{"compound": "Mg2MnO3", "space_group": "Immm", "method": "r2SCAN", "cell parameter a [Å]": 3.014, "lattice parameter b [Å]": 4.286, "lattice parameter c [Å]": 9.132}
{"compound": "Pt2CuIn4", "space_group": "R-3m", "method": "HSE06", "DOS within ~0.2 eV of E_F [states/eV per atom]": 0.376}
{"compound": "Zr3TiTe8", "space_group": "C2/m", "system": "neutral Te vacancy (site 3 of 4), 24-atom cell, from the pure elements", "method": "optB88-vdW", "remark": "doubtful: it includes the strain energy of another functional's geometry", "defect formation enthalpy ΔH_f [eV]": 3.09}
{"compound": "Ta4NbV3C8", "space_group": "Pmm2", "system": "Ge_C (site 4 of 6), sublattice concentration 1/16", "method": "rMS-RPBEl", "remark": "doubtful: it includes the strain energy of another functional's geometry", "ΔE_sub [eV]": 3.83}
{"compound": "TaWO4", "space_group": "Cm", "method": "rVV10", "lowest zone-centre optic mode frequency (negative when imaginary) [cm-1]": 133.2}
{"compound": "Ta4MoSi3C8", "space_group": "P3m1", "system": "Ge_C (site 4 of 8), sublattice concentration 1/24", "method": "PBEsol", "DOS within ~0.4 eV of E_F [states/eV per atom]": 0.377}
{"compound": "Ca2CdI6", "space_group": "P-31m", "system": "sheet, 1L nanosheet", "method": "r2SCAN+D3(BJ)", "E_f [eV atom⁻¹]": -1.66}
{"compound": "Pt9AlSn2", "space_group": "P4/mmm", "system": "neutral V_Pt (site 3 of 4), 24-atom cell, chemical potentials of the pure elements", "method": "OFR2", "remark": "doubtful: it includes the strain energy of another functional's geometry", "defect formation enthalpy ΔH_f [eV]": 1.12}
{"compound": "Sr4Zn3Si", "space_group": "Pmm2", "system": "neutral H interstitial, 32-atom cell, from the pure elements", "method": "HSE06", "remark": "doubtful: it includes the strain energy of another functional's geometry", "defect formation enthalpy ΔH_f [eV]": -0.55}
{"compound": "CdPbO3", "space_group": "R-3", "system": "N_O, sublattice concentration 1/18", "method": "r2SCAN", "cell parameter a [Å]": 5.689, "lattice parameter c [Å]": 15.07, "average bond length at the dopant site (4 nearest neighbors) [Å]": 2.325, "relative change in volume per atom [%]": 0.698}
{"compound": "Se3S", "space_group": "P1", "method": "HSE06+D3(BJ)", "conduction-band effective mass [m₀]": 0.67}
{"compound": "PbCd3SeTe3", "space_group": "Pmm2", "system": "neutral V_Pb, 32-atom cell, chemical potentials of the pure elements", "method": "r2SCAN", "defect formation enthalpy ΔH_f [eV]": 1.78}
{"compound": "MnFe2F8", "space_group": "I-42m", "system": "(110) surface, 10.0 Å film", "method": "WC", "remark": "not the ground state", "ionization potential [eV]": 6.83}
{"compound": "VNi2Te3", "space_group": "P21/m", "system": "neutral Te_Ni (8-fold site), cell size N_atoms = 24", "method": "r2SCAN+D3(BJ)", "DOS within ~0.4 eV of E_F [states/eV per atom]": 0.592}
{"compound": "Ba3SrTa2O9", "space_group": "P-3m1", "method": "r2SCAN", "cell parameter a [Å]": 5.962, "lattice parameter c [Å]": 7.572, "measured": "a = 5.95, c = 7.47 Å (powder)"}
{"compound": "Zr3PdAu2Zn3", "space_group": "P-62m", "system": "neutral H_i, cell size N_atoms = 27", "method": "PBEsol", "largest host-atom relaxation distance [Å]": 0.205}
{"compound": "δ-Al3Ni2", "system": "Fe_Ni, sublattice concentration 1/18", "method": "mBEEF", "DOS within ~0.4 eV of E_F [states/eV per atom]": 0.329}
{"compound": "BaCu2Al", "space_group": "R-3m", "method": "HSE06", "DOS within ~0.2 eV of E_F [states/eV per atom]": 0.440, "mean Fermi velocity ⟨v_F⟩ [10⁵ m/s]": 6.694}
{"compound": "Ca2SiO4 (001) surface", "space_group": "C2/c", "system": "8.9 Å thick film", "method": "r2SCAN", "ionization potential [eV]": 6.75}
{"compound": "TaW2MoP4", "space_group": "P-6m2", "system": "(11-20) surface, 4.8 Å film", "method": "PBEsol", "E_vac − E_F [eV]": 4.55}
{"compound": "BaCu2P2", "space_group": "P4/nmm", "method": "MACE-MPA-0 (machine-learned potential)", "elastic modulus C44 [GPa]": 45.93, "isotropic Poisson ratio (VRH)": 0.295, "longitudinal wave speed c_L in a polycrystal [km s⁻¹]": 4.435, "polycrystalline shear wave velocity [km s⁻¹]": 2.393, "Θ_D (elastic) [K]": 300.3}
{"compound": "LiMgCl2Br (100) surface", "space_group": "P21/m", "system": "12.5 Å thick film", "method": "HSE06", "calculated minimum direct band gap [eV]": 5.919}
{"compound": "YScPt4Al2", "space_group": "P-6m2", "system": "Ge_Al, sublattice concentration 1/8", "method": "r2SCAN", "ΔE_sub [eV]": 0.90}
{"compound": "La3Ir2PtSn3", "space_group": "P31m", "method": "PBEsol", "DOS within ~0.4 eV of E_F [states/eV per atom]": 0.476}